TiCoNi2Al4 [#123] was studied in MS-B86bl, where its computed E_gap equals 0.0 eV.
Fe2Ni7 [#189] (+2.4% equibiaxial strain in (10-10)) was studied in r2SCAN, where its atomic volume equals 11 Å³/atom.
BeCdHg4Zn2Te8 [#8] was studied in r2SCAN, where its electron effective mass m* equals 0.05 m_0.
Ru2PdNiSiGe3 [P1] (P1 order with 17% unlike pairs) was studied in HSE06 (remark: doubtful: it includes the strain energy of another functional's geometry), where its relative energy E_rel (reference: Cm ordering) equals -6.611 meV/atom.
Ge2MnSe4 [#12] (↑↑↓) was studied in BEEF-vdW, where its largest local magnetic moment (spin contribution) equals 3.264 μB.
Within MS0, NaAg3HfS4 [#44] (remark: doubtful: it includes the strain energy of another functional's geometry) is found to have a relative energy E_rel (reference: P-43m ordering) of 46.91 meV/atom.
SrMgPd2Cd [#119] was studied in r²SCAN+SOC, where its atomic volume equals 22 Å³/atom.
Zr2VS4Se2 [P3m1] (at 4 GPa) was studied in PBEsol+DMFT, where its largest paramagnetic-state d-shell local moment at long times equals 0.637 μB, its highest instantaneous on-site magnetic moment of the d electrons equals 1.895 μB and its mass enhancement factor equals 1.555.
Within PBEsol, ordered Fe3Al0.75Ga0.25 [#44] (alternating spin-up and spin-down (010) planes) is found to have a D(E) averaged from about 0.4 eV below to about 0.4 eV above EF of 1.244 states/eV per atom, a spin polarization near the Fermi level of 2.06 %, a largest local magnetic moment (spin contribution) of 1.549 μB and a relative energy vs. the run started from ferromagnetic order of 103.5 meV per Fe atom.
W5MoN6 [#156] (-1% equibiaxial strain in (0001)) was studied in r2SCAN, where its computed E_gap equals 0.0 eV.
HfNb2MoC4 [C2/m] (-0.75% uniaxial strain along [001]) was studied in PBEsol, where its D(E) averaged from about 0.2 eV below to about 0.2 eV above EF equals 0.414 states/eV per atom, its energy difference ΔE with respect to the unstrained lattice equals 0.866 meV/atom and its uniaxial tensile stress (negative in compression) equals -3.277 GPa.
Within PET-MAD-S 1.6 (machine-learned potential), Ti3NbC2N2 [R-3m] is found to have a formation energy from the elements of -1.4 eV per atom.
When unstrained MgWO4 (wolframite, monoclinic, P2/c) is measured, the band gap is 4.06 eV. wolframite-type MgWO4 (+1.5% strain along [100], no Poisson relaxation) was studied in PBE0@PBE, where its computed E_gap equals 5.8 eV.
Within PBEsol, Ba2Co2Rh2As3P [#5] (external pressure of 4.5 GPa) is found to have a D(E) averaged from about 0.2 eV below to about 0.2 eV above EF of 0.738 states/eV per atom.
Within PBEsol, MgPb3TeS2Se [P1] (at 1 GPa) (remark: doubtful: the gap is so narrow that the bands may be inverted) is found to have a reciprocal of the direction-averaged inverse hole effective mass of 0.219 m_0.
Within MACE-MPA-0 (machine-learned potential), LaY2O4I [#123] is found to have a min. optical phonon freq. at Γ (imag. as negative) of -28.20 cm^-1.
LaZrO2 [#166] was studied in RPA@r²SCAN, where its formation energy from the elements equals -2.7 eV per atom.
Within r2SCAN, V2CrRh5 [Imm2] (remark: doubtful) is found to have a formation energy from the elements of -0.3 eV per atom.
Within MACE-MPA-0 (machine-learned potential), Zn3Ga3Si2TaO14 [#150] is found to have a min. optical phonon freq. at Γ (imag. as negative) of -105.7 cm^-1.
CoPt7 [#225] (spin-polarized, FM) was studied in r2SCAN, where its D(E) averaged from about 0.4 eV below to about 0.4 eV above EF equals 0.963 states/eV per atom, its spin polarization near the Fermi level equals -15.15 % and its largest local magnetic moment (spin contribution) equals 2.363 μB.
Within HSE06, Sr4Ca2SnGeSe8 [#12] (shear strain of +2.4% between the [001] and [010] directions) is found to have a computed E_gap of 2.3 eV.
B2SbAs [#8] (ordered Cm structure with 50% unlike-atom pairs) was studied in r2SCAN, where its atomic volume equals 16 Å³/atom.
Na2SrSe2 [P-3m1] (+2% biaxial strain in the (11-20) plane, other dimensions held) was studied in mTASK (remark: doubtful), where its electron effective mass m* equals 0.69 m_0.
InGa2Al2P5 [I-4m2] was studied in PBEsol, where its reciprocal of the direction-averaged inverse hole effective mass equals 0.266 m_0, its shear modulus (VRH average) equals 44.87 GPa, its modulus of elasticity (Hill average) equals 113.7 GPa, its elastic stiffness coefficient c11 equals 150.2 GPa and its elastic stiffness coefficient c12 equals 32.99 GPa.
Within HSE06, GaIn2AlN4 [#123] (same cell size and shape as ScIn2AlN4) is found to have a computed E_gap of 0.0 eV.
In the lab, unstrained MgAl2O4 (Fd-3m) shows a refractive index of 1.714 (at 589 nm). MgAl2O4 spinel [#227] (ε_[111] = +0.75%, uniaxial) was studied in r²SCAN-L, where its reflectance at 589 nm equals 6.994 %, its index of refraction at 589 nm equals 1.719, its extinction coefficient κ (λ = 589 nm) equals 0.000, its index of refraction at 193 nm equals 1.965 and its extinction coefficient κ (λ = 193 nm) equals 0.167.
Zn2SSe [P3m1] was studied in PBEsol+SOC, where its electron effective mass m* equals 0.14 m_0.
Within GAM, In4Al2PAs5 [#156] is found to have a bulk modulus of 48 GPa.
Y4AsC2Se [#10] was studied in LDA, where its atomic volume equals 19 Å³/atom.
Within PBEsol, 4H-GeC [#186] is found to have a low-frequency dielectric constant of 11.
LaZrPd6 [P4/mmm] was studied in HSE06, where its D(E) averaged from about 0.2 eV below to about 0.2 eV above EF equals 0.160 states/eV per atom.
Within PBEsol, ScIn2Ga2N5 [#44] is found to have a bulk modulus of 155 GPa.